DFT results

| Crystal | Symmetry | Case | Method | Remark | Result | expt. |
|---|---|---|---|---|---|---|
| MgLi | P-6m2, No. 187 | +1.5% equibiaxial strain in (10-10), other strain components zero | CHGNet 0.3.0 (machine-learned potential) | - | lowest optical phonon at the zone centre (negative if imaginary) 107.5 cm⁻¹ | - |
| Re4S2Se3Te3 | P3m1, No. 156 | - | PET-OMat-S (machine-learned potential) | doubtful: it includes the strain energy of another functional's geometry | formation energy -0.02 eV/atom | - |
| Ni5Mn2 | Immm, No. 71 | - | MACE-MPA-0 (machine-learned potential) | - | formation energy -0.03 eV/atom | - |
| delta′-NbN | P63/mmc | started as NiAs type | GGA-PBEsol | - | transverse speed of sound in a polycrystal 4.830 km/s; elastic Debye temperature 726.7 K | NbN (hexagonal epsilon-NbN, P63/mmc): transverse speed of sound = 4.91 km/s (ceramic, 300 K, ultrasonic interferometry), Debye temperature = 738 K (ceramic, 300 K, from elastic constants, ultrasonic interferometry) |
| yttrium orthoaluminate (YAlO3) | R-3c, No. 167 | - | PW91 | - | calculated smallest direct gap 5.178 eV | - |
| Ni3Ga2Sb2 | C2/m | -1.5% uniaxial strain along [100] | PET-OMat-S (machine-learned potential) | - | energy relative to the unstrained cell 1.180 meV/atom; uniaxial stress, positive in tension -1.464 GPa | - |
| Ni4GeSi | Pmmn, No. 59 | -1.6% [010] uniaxial strain | MACE-MPA-0 (machine-learned potential) | - | volume 11.3 Å³/atom | - |
| TaBiPb2O6 | Pmm2, No. 25 | pressurized to 1.5 GPa | rev-vdW-DF2 | doubtful | hole mass (harmonic mean over directions) 1.543 m_e | - |